DFT results

When the (10-13) LaHf3N4 surface [P63/mmc] is calculated with r2SCAN meta-GGA, the specific surface energy is 1.79 J/m². When the (100) cubic perovskite lead zirconate surface is calculated with r2SCAN meta-GGA, the ionization energy is 5.48 eV. We ran r2SCAN meta-GGA on alpha-lithium gallate [R-3m] and found that its density is 5.13 g/cm^3, its decomposition energy ΔE_d (compound minus competing phases) is 38 meV per atom and its cohesive energy per atom is 4.70 eV per atom. Experiment gives LiGaO2 (phase not stated) a density of 4187 kg/m³, or 4.187 g/cm³ (single crystal, orthorhombic 2mm). When CsTa(PO4)2 [P-3] is calculated with r2SCAN+rVV10, the average volume per atom is 16.1 Å³/atom. When TiCoPt [Cmcm] (compare: mixture) is calculated with LDA against the same mixture relaxed again, the E(compound) − E(competing-phase mixture) in DFT-LDA is -60 meV per atom. When HgCdSeS [R3m] is calculated with G₀W₀@r2SCAN (with r2SCAN's spin-orbit coupling added), the computed direct bandgap E_g,dir (G0W0 with SOC) is 0.53 eV and the computed minimum direct gap minus fundamental gap from G0W0 with spin-orbit coupling is 0.00 eV. We ran r2SCAN meta-GGA on Sc2Co [I4/mcm] and found that its net spin moment is 0.00 μB per atom. When CaIn [Pm-3m] is calculated with r2SCAN meta-GGA, the shear modulus is 22 GPa and the Young's modulus E is 56 GPa. When the (101) surface of Ti3Ge [I-4] is calculated with r2SCAN meta-GGA, the specific surface energy is 1.89 J/m². When La2MoO5 [P4/m] is calculated with r2SCAN+U, the heat of formation is -3.16 eV per atom. When nickeline (NiAs) [P63/mmc] is calculated with r2SCAN meta-GGA, the computed band gap is 0.00 eV. Measurements on it find a band gap of 0 eV (niccolite, metallic, no gap). When the (111) Gd2IrHg surface [Fm-3m] is calculated with r2SCAN+rVV10, the specific surface energy is 1.19 J/m². When the (213) TiFePt2 surface [I4/mmm] is calculated with r2SCAN meta-GGA, the specific surface energy is 2.38 J/m². We ran r2SCAN meta-GGA on the (112) surface of CaNi4In6 [I-42m] (no spin) and found that its specific surface energy is 1.13 J/m². When Mg2PN3 [Cmc21] is calculated with diffusion Monte Carlo on cohesion (with LDA's fixed nodes), the E_coh (DMC) is 4.59 eV per atom. We ran r2SCAN+rVV10 on silver copper sulfide (AgCuS) [Cmcm] and found that its net spin moment is 0.00 μB per atom. When the (11-1) Cu2Al2Te3S surface [C2] is calculated with r2SCAN meta-GGA, the specific surface energy is 0.41 J/m². We ran PBEsol+DMFT at 600 K with a fixed double counting, paramagnetic on Fe6GaSi [P4/mmm] and found that its DMFT-calculated electronic gap of the paramagnet is 0.0 eV, its maximum instantaneous local moment along a single axis (DMFT) is 2.63 Bohr magnetons and its largest PM-state long-lived site magnetic moment along one axis calculated with DMFT is 2.35 Bohr magnetons. When alpha-tin monosulfide is calculated with rev-vdW-DF2, the density is 5.09 g/cm^3 and the decomposition energy ΔE_d (compound minus competing phases) is -123 meV per atom. In the lab, it shows a density of 5.08 g/cm³ (orthorhombic). When Sc3RuC4 [Immm] is calculated with r2SCAN meta-GGA, the heat of formation is -0.58 eV per atom. We ran r2SCAN+rVV10 on forsterite (magnesium orthosilicate) and found that its shear modulus is 86 GPa and its Young's modulus E is 212 GPa. In experiments on it, the shear modulus is 81.3 GPa (olivine, 300 K) and the Young's modulus is 198 GPa (296 K, from the bulk modulus and Poisson's ratio measured by Chung). We ran r2SCAN meta-GGA on the (10-10) SrZn2N2 surface [P-3m1] and found that its specific surface energy is 0.95 J/m². We ran HSE06 hybrid DFT on BaGa2Te4 [P4/nbm] and found that its computed direct band gap is 1.15 eV and its computed energy gap including spin-orbit interaction is 0.89 eV. When C15b HfNi5 is calculated with r2SCAN meta-GGA (remark: the crystal is unstable), the exothermicity of reaction with solid S is 1.76 eV per S atom. We ran r2SCAN meta-GGA on tetragonal magnesium cobalt hydride and found that its compression modulus is 77 GPa. When CuGeSiP3 [Cc] is calculated with r2SCAN meta-GGA, the shear modulus is 62.8 GPa and the Young's modulus E is 155 GPa. We ran r2SCAN+U on ZnMn2O4 [I41/amd] and found that its average volume per atom is 10.8 Å³/atom. In experiments on it, the volume is 10.80 Å³/atom (diffraction). We ran r2SCAN+rVV10 on the (10-14) Pb4SnTe5 surface [R-3m] and found that its specific surface energy is 0.41 J/m². When NiNb3S6 [P6322] is calculated with r2SCAN meta-GGA, the largest local moment is 1.22 Bohr magnetons, the spontaneous magnetization is 0.00 T, the absolute DOS spin polarization at E_F is 0.00 % and the E(lowest non-FM order) − E(FM) is -10 meV per magnetic atom. When the (01-12) HfTi2C3 surface [P-3m1] is calculated with r2SCAN meta-GGA, the specific surface energy is 1.76 J/m². When the (33-1) Mg2CdTe3 surface [Cc] is calculated with r2SCAN meta-GGA, the specific surface energy is 0.35 J/m². We ran r2SCAN meta-GGA on MnCo8 [I4/mmm] and found that its density is 8.71 g/cm^3, its decomposition energy ΔE_d (compound minus competing phases) is 44 meV per atom, its cohesive energy per atom is 4.57 eV per atom and its density of states at the Fermi level is 0.59 per eV per atom.